DFT results

Crystal, Space group, System, observed, Theory, Remark, Result
BiInNi₂ (100), "Pmn2₁, no. 31", film thickness 6.1 Å, -, vdW-DF-cx, doubtful: it includes the strain energy of another functional's geometry, surface formation energy 1.33 J/m^2
Mg₃STe₂ (112̄0), "P3m1, no. 156", film thickness 6.5 Å, -, PBEsol, -, surface formation energy 0.39 J/m^2
SnMg₂SiN₄, "I4̄, no. 82", "neutral vacant Mg site (site 1 of 2), supercell size: 32 atoms", -, LDA, -, M_tot per cell 2 μ_B; highest spin moment of any atom 0.319 μ_B
Hf2ZrWC4, C2/m, -, -, r2SCAN, -, mean density of states in a window of roughly ±0.2 eV centred on EF 0.276 states/eV per atom
In₃AlP₄, "P4̄3m, no. 215", "substitutional Si impurity at the Al site, 1 of 4 replaced", -, PBEsol, -, substitutional energy 1.83 eV
Si₂CGe, "P3m1, no. 156", "substitutional As impurity at the Ge site (site 2 of 3), 1 of 9 replaced", -, PBEsol, doubtful, substitutional energy -0.11 eV
NaH₆Al₃Se₂O₁₄, "R3̄m, no. 166", "neutral vacant O site (2-fold site), supercell size: 26 atoms", -, PBEsol, -, calculated largest energy gap near the Fermi level 3.344 eV; calculated energy of the lowest unoccupied state relative to the highest occupied state 3.344 eV
GaIn₃Se₃S, "P3m1, no. 156", "substitutional Si impurity at the Ga site, 1 of 4 replaced", -, PBE+D3(BJ), doubtful, M_tot per cell 0.327 μ_B; highest spin moment of any atom 0.028 μ_B
PdTa₂Se₆, "C2/m, no. 12", "freestanding sheet, 1-layer slab", -, rev-vdW-DF2, -, vacuum work function 5.28 eV
ZrHf₃O₈, "P2/m, no. 10", "neutral Zr antisite on the Hf site (site 2 of 2), pure-element reservoirs, 24-atom supercell", -, MACE-MPA-0 (machine-learned potential), -, E_form 0.70 eV
Sn, -, "(110) film, about 12 Å thick", -, LDA, -, mean density of states in a window of roughly ±0.2 eV centred on EF 0.575 states/eV per atom
Si₃Ge₂Sn, "P3m1, no. 156", "substitutional Mg impurity at the Sn site, 1 of 4 replaced", -, PBEsol, -, calculated energy of the lowest unoccupied state relative to the highest occupied state 0.000 eV
PbSn₃Se₄, "Pm3̄m, no. 221", -, -, AM05, -, average volume per atom 27.0 Å^3/atom
rocksalt ZrN, -, -, -, PBEsol, -, mean density of states in a window of roughly ±0.2 eV centred on EF 0.332 states/eV per atom; mean magnitude of the group velocity on the Fermi surface 10.24 10⁵ m/s
CoCd₃Se₂S₂, "Amm2, no. 38", -, -, optB88-vdW, doubtful: it includes the strain energy of another functional's geometry, ΔE_mix vs. Amm2 Cd₃CoS₄ and Amm2 Cd₃CoSe₄ 2.632 meV per atom
rock-salt HfN, Fm-3m, -, -, WC, -, mean density of states in a window of roughly ±0.4 eV centred on EF 0.312 states/eV per atom
TaZrHfSe₆, -, "neutral vacant Se site (next to 2 Hf and 1 Ta) in a sheet, supercell size: 27 atoms", -, PBEsol, -, out-of-plane distance between the outermost atoms 3.463 Å; average nearest-neighbor outward relaxation at the defect site 0.332 Å; greatest distance moved by any host atom 0.410 Å
nickeline (NiAs), "P6₃/mmc, no. 194", "(101̄0) slab, film thickness 15.6 Å", -, r2SCAN, -, surface formation energy 0.91 J/m^2
rocksalt GaN, -, -, GaN (P63mc): volume 11.52 Å³/atom (diffraction), r2SCAN, -, average volume per atom 9.5 Å^3/atom
Al₂Ga₂SiO₈ (001), "C2/m, no. 12", film thickness 22.3 Å, -, PBEsol, -, EA 4.86 eV
Cd3SSeTe, P1, "Sb substituting for Te (site 1 of 2), 1 in 4", -, MACE-MPA-0+D3(BJ) (machine-learned potential), -, substitutional energy 1.23 eV
Mg2CdZnS4, Pm, -, -, PBEsol, -, average volume per atom 22.2 Å^3/atom
SnGeHf₂O₆, -, freestanding sheet, -, r2SCAN, doubtful, ionization potential (IP) 6.24 eV
GeSi2, P3m1, "Al substituting for Si (next to 4 Si), 1 in 16", -, PBEsol, -, a 3.903 Å; c 9.585 Å; mean distance between the dopant and its 4 nearest neighbours 2.431 Å; change in cell volume per atom 1.128 %